Computed values

formula & symmetry & system & theory & remark & V/N [Å³ per atom] & expt. \\
\hline
BaPtZn & P6$_3$/mmc, No. 194 & - & PBEsol & - & 25.0 & - \\
CuIn$_2$ & Fm$\bar{3}$m, No. 225 & - & PET-OMAD-S (machine-learned potential) & - & 20.3 & - \\
ZnNi$_2$V$_2$O$_8$ & Cmce, No. 64 & - & PBEsol & - & 10.5 & - \\
YAg$_2$Ga$_2$ & I4/mmm, No. 139 & - & HSE12s & - & 19.9 & - \\
kesterite CZTSe & I$\bar{4}$, No. 82 & biaxial ε$_∥$ = -2%, (001) plane & r2SCAN & - & 22.7 & unstrained Cu2ZnSnSe4 (I-42m): volume = 22.93 Å³/atom (diffraction) \\
LiZrRuAs & F$\bar{4}$3m, No. 216 & - & r2SCAN & - & 14.9 & - \\
ScSBr & C2/m, No. 12 & - & HSE06+D3 & - & 29.2 & - \\
CaLiSb & I4/mmm, No. 139 & - & OFR2 & - & 25.6 & - \\
RbCd$_4$P$_2$As & R$\bar{3}$m, No. 166 & biaxial ε$_∥$ = +0.5%, (0001) plane & MACE-MPA-0 (machine-learned potential) & - & 26.8 & - \\
In$_2$Ga$_3$P$_3$O$_3$ & Pmm2, No. 25 & - & r2SCAN & - & 20.6 & - \\
ordered AgBr$_{0.5}$I$_{0.5}$Cl & P1, No. 1 & - & rVV10 & - & 28.0 & - \\
InGa3N4 & P-4m2 & - & PBEsol & - & 12.3 & - \\
D019 Ti$_3$In & - & - & OFR2 & - & 17.7 & - \\
TaVFe$_4$Ga$_2$ & I4/mmm, No. 139 & - & PBEsol & - & 11.9 & - \\
Co$_3$Si & P6$_3$/mmc, No. 194 & +2.4% uniaxial strain parallel to [0001] & r2SCAN & - & 10.3 & - \\
TiSiO$_4$ (titanium orthosilicate) & I$\bar{4}$, No. 82 & - & MACE-MPA-0 (machine-learned potential) & - & 19.3 & - \\
Ta$_3$Pd$_2$ & I4/mmm, No. 139 & biaxial ε$_∥$ = +2%, (001) plane & LDA & - & 16.3 & - \\
TiIrZnAl & F$\bar{4}$3m, No. 216 & - & vdW-DF-cx & - & 14.2 & - \\
Ni$_2$Al & Cmc2$_1$, No. 36 & - & r2SCAN & - & 11.6 & - \\
AgPt7Ge2 & Cm & - & SevenNet-0 (machine-learned potential) & doubtful: it relaxed to a cell whose proportions differ from the given one's by over 8% & 16.5 & - \\
BaZnNiGa & R3m, No. 160 & - & PBEsol & - & 22.2 & - \\
InGeTe & C2/m, No. 12 & - & optPBE-vdW & - & 33.1 & - \\
TaNb$_2$Si$_2$ & P4/mbm, No. 127 & - & MS2 & - & 15.6 & - \\
Cu2CoSiS4 & Pc & - & HSE06 & not the ground state & 18.2 & Cu2CoSiS4 (I-42m): volume = 17.87 Å³/atom (diffraction) \\